Calculated properties

Crystal, Space group, Case, experiment, Theory, Remark, Result
NbCu, "Pmmn, No. 59", -, -, rSCAN, doubtful: it includes the strain energy of another functional's geometry, energy of formation 0.11 eV per atom
AgInGeSe₄, "I4̄, No. 82", -, -, GGA-PBEsol, -, volume 25.4 Å³ per atom
RbYO₂, "P6₃/mmc, No. 194", -, -, GGA-PBEsol, -, lowest optical phonon at the zone centre (negative if imaginary) 51.83 cm⁻¹; mean lattice thermal conductivity at 300 K 7.844 W/(m K); lattice thermal conductivity across the c axis at 300 K 9.179 W/(m K); lattice thermal conductivity along the c axis at 300 K 5.175 W/(m K); mean lattice thermal conductivity at 300 K with a single isotope of each element 7.918 W/(m K); mean electronic relative permittivity 3.786
Li₂AcBSe₂S₂, "Fmm2, No. 42", -, -, r2SCAN meta-GGA, -, hole mass (harmonic mean over directions) 0.737 m_e; highest zone-centre vibration of the computed cell 637.8 cm⁻¹; energy of mixing from Li2AcBS4 and Li2AcBSe4 in the I-42m structure 1.619 meV/atom
LaPd3Au2, P6/mmm, -, -, r²SCAN+SOC, -, density of states within about 0.4 eV of the Fermi level 0.403 states/eV per atom
Ta₅V, "P4/mmm, No. 123", -, -, HISS, -, density of states within about 0.2 eV of the Fermi level 1.021 states/eV per atom
TaWV₂S₈, "Pmm2, No. 25", (010)-plane biaxial strain: +2.4%, -, r²SCAN+D3(BJ), -, volume 18.9 Å³ per atom
TiRh₂Sn, "I4/mmm, No. 139", -, -, GGA-PBEsol, -, bulk modulus 207 GPa
cubic Laves phase LaRh₂, -, -, -, vdW-DF3-opt1, -, density of states within about 0.2 eV of the Fermi level 0.507 states/eV per atom
NbPt2, I4/mmm, -, -, GGA-PBEsol, -, elastic constant C13 179.3 GPa; elastic constant C33 489.2 GPa; elastic constant C44 99.01 GPa; Poisson's ratio (Hill average) 0.379
Mg₂GeSe₄, "I4̄2m, No. 121", -, -, PET-OMat-S (machine-learned potential), -, energy of formation -0.80 eV per atom
RhAlI6, C2, -, -, rVV10, without LO-TO splitting, top optical phonon 237 cm⁻¹
Sr₅BaO₆, "C2/m, No. 12", -, -, LDA (VWN), -, calculated smallest direct gap 2.861 eV
Hg₂Mg₃S₃Te₂, "R3m, No. 160", -, -, MACE-MPA-0 (machine-learned potential), -, elastic constant C44 11.86 GPa; Poisson's ratio (Hill average) 0.352; longitudinal speed of sound in a polycrystal 3.551 km/s; transverse speed of sound in a polycrystal 1.699 km/s; elastic Debye temperature 185.1 K
In₃Al₂AsSb₄, "R3m, No. 160", "-1.5% (0001) biaxial strain, out-of-plane dimension fixed", -, r2SCAN meta-GGA, -, "energy relative to the unstrained cell 5.578 meV/atom; mean in-plane stress, positive in tension -1.962 GPa"
Pb4CGe3, P-4m2, -, -, rev-vdW-DF2, -, lowest optical phonon at the zone centre (negative if imaginary) 18.80 cm⁻¹
AuCu₃In₂, "Amm2, No. 38", -, -, r²SCAN+SOC, -, volume 15.8 Å³ per atom
TiV₂S₄Se₂, "P3̄m1, No. 164", -, -, r²SCAN+rVV10, -, elastic constant C13 13.59 GPa; elastic constant C33 40.55 GPa; elastic constant C44 14.49 GPa; largest spin moment on one atom 1.193 μB; Poisson's ratio (Hill average) 0.258
InGaSTe, "P3̄m1, No. 164", -, -, DFT-LDA, -, volume 26.9 Å³ per atom
Rb2PbSe2O8, R-3m, -, -, DFT-LDA, -, calculated band gap 3.28 eV
Ti₆GaO, "R3̄, No. 148", -, -, HSE06 hybrid DFT, doubtful: it includes the strain energy of another functional's geometry, energy of formation -0.86 eV per atom
BaPdZnAs₂, "I4̄m2, No. 119", -, -, GGA-PBEsol, -, volume 21.2 Å³ per atom
SrCa₂LaNi, "P4/mmm, No. 123", -, -, AM05, -, density of states within about 0.4 eV of the Fermi level 0.852 states/eV per atom
CdMg₄S₂Se₃, "R3m, No. 160", -, -, GGA-PBEsol, without LO-TO splitting, top optical phonon 380 cm⁻¹
lithium niobite (LiNbO₂), -, -, -, DFT-LDA, -, static permittivity 14.5
YSnAs₂, "P4/mmm, No. 123", -, -, PET-OMAD-S (machine-learned potential), doubtful: the cell and its end members may not have kept one structure, energy of mixing from SnAs and YAs in the Fm-3m structure 94.46 meV/atom
alpha-scandium, -, -, "shear modulus = 29.1 GPa (CRC handbook value), Young's modulus = 74.4 GPa (hexagonal), C11 = 98.1 GPa (α, close-packed hexagonal, single crystal, 300 K), C12 = 44.8 GPa (single crystal, 300 K), C13 = 29.4 GPa (hcp, single crystal, 298 K)", GGA-PBEsol, -, density of states within about 0.4 eV of the Fermi level 1.699 states/eV per atom; shear modulus (Hill average) 34.44 GPa; Young's modulus (Hill average) 86.11 GPa; elastic constant C11 107.0 GPa; elastic constant C12 39.08 GPa; elastic constant C13 29.84 GPa
cubic boron nitride, -, -, "refractive index = 2.117 (zincblende, nominally at 540-590 nm)", HSE06+BSE, -, refractive index at 589 nm with excitons 2.240
gallium(III) telluride, "I4₁md, No. 109", (001)-plane biaxial strain: -1.5%, -, r2SCAN meta-GGA, -, strain normal to the (001) plane 0.669 %
Cr3Si-type V₃Ge, -, "-1.5% uniaxial deformation along [001], cell otherwise fixed", -, HSE12s, -, "density of states within about 0.2 eV of the Fermi level 0.788 states/eV per atom; energy relative to the unstrained cell 0.252 meV/atom; uniaxial stress, positive in tension -3.929 GPa"
HfNiCuIn, "F4̄3m, No. 216", -, -, r2SCAN meta-GGA, -, density of states within about 0.2 eV of the Fermi level 0.391 states/eV per atom; mean Fermi velocity 4.619 10⁵ m/s; shear modulus (Hill average) 60.84 GPa; Young's modulus (Hill average) 160.9 GPa; elastic constant C11 198.0 GPa; elastic constant C12 127.0 GPa
KC₂N₂Br, "C2/m, No. 12", -, -, r2SCAN meta-GGA, -, lowest optical phonon at the zone centre (negative if imaginary) -152.5 cm⁻¹